Within HSE06@PBE, Cd1 Hg2 Te3 in No. 5 (-1.5% uniaxial strain along [100]) is found to have a computed bandgap of 1.4 eV.
Within B3LYP, Bi2 Mg1 O6 Ti1 in No. 148 (+3% biaxial strain in the (0001) plane, other dimensions held) is found to have a computed bandgap of 4.2 eV.
high quartz (SiO<sub>2</sub>) was studied in DFT-LDA, where its computed bandgap equals 5.3 eV. When SiO2 (phase not stated) is measured, the band gap is 9.0 eV (indirect).
Within GW (G0W0 from PBE), As1 I3 in No. 148 is found to have a computed bandgap of 3.0 eV. Measurements on it find a band gap of 2.54 eV (single crystal, linear extrapolation to 0 K).
Ge2 Sc2 Te5 in No. 164 (P-3m1 order with 29% unlike pairs) was studied in HSE, where its computed bandgap equals 1.0 eV.
ordered HfSn<sub>0.5</sub>Si<sub>0.5</sub>O<sub>4</sub> in No. 119 (+3% biaxial strain in the (001) plane) was studied in PBE0, where its computed bandgap equals 6.1 eV.
Within B3LYP, marcasite-type RuSb<sub>2</sub> (+1% biaxial strain in the (001) plane) is found to have a computed bandgap of 1.1 eV. Experimentally, unstrained RuSb2 (marcasite, Pnnm) has a band gap of 0.29 eV (single crystal, electrical resistivity).
Within GGA-PBE, Al1 Ga1 In1 O6 Sc1 in No. 8 is found to have a computed bandgap of 2.1 eV.
Within r²SCAN, BaSrHf2O6 in P4/mmm (-1% uniaxial strain along [001]) is found to have a computed bandgap of 4.2 eV.
Within HSE, Cr1 Na1 O2 in No. 12 (on the lattice of CuCrO2) is found to have a computed bandgap of 2.2 eV.
Within PBE+D4, ordered InP<sub>0.5</sub>As<sub>0.25</sub>Sb<sub>0.25</sub> in No. 160 is found to have a computed bandgap of 0.0 eV.
Within HSE, Ba2 La1 O6 Ta1 in No. 12 is found to have a computed bandgap of 5.0 eV.
Within LAK, Br2 C1 O3 Pb2 in No. 127 (at 7.5 GPa) is found to have a computed bandgap of 3.5 eV.
As1 Sb3 Se3 in No. 160 (+2.4% uniaxial strain along [1-100]) was studied in HSE, where its computed bandgap equals 1.4 eV.
Within PBEsol+D3(BJ), CaSi2 in I41/amd is found to have a computed bandgap of 0.0 eV. When CaSi2 (I41/amd) is measured, the band gap is 0 eV (α-ThSi2 type, a metal, no gap).
B1 Ga1 P2 in No. 160 (+2% biaxial strain in the (0001) plane, other dimensions held) was studied in HSE06@PBE, where its computed bandgap equals 1.4 eV.